{"compound": "tetragonal NbPt2", "space_group": "I4/mmm", "method": "rev-vdW-DF2", "V/N [A^3/atom]": 16.3, "lab value": "NbPt2 (Immm): volume = 15.60 Å³/atom (diffraction)"}
{"compound": "orthorhombic Cd2ThS4", "space_group": "Cmmm", "system": "in the Ca2ThS4 lattice", "method": "DFT-r2SCAN", "remark": "without LO-TO splitting", "highest phonon wavenumber at q = 0 (without LO–TO splitting) [cm-1]": 279}
{"compound": "Ti3Nb3C4N2", "space_group": "P4mm", "method": "DFT-PBEsol", "V/N [A^3/atom]": 10.3}
{"compound": "Mg3CdHg2S6", "space_group": "C2/m", "method": "DFT-PBEsol", "mass density [g/cm3]": 4.517, "mean nearest-neighbour distance [Å]": 2.376, "length of lattice vector a [Å]": 6.815, "b-axis lattice constant [Å]": 11.80, "length of lattice vector c [Å]": 7.471, "β angle of the conventional unit cell [°]": 107.7}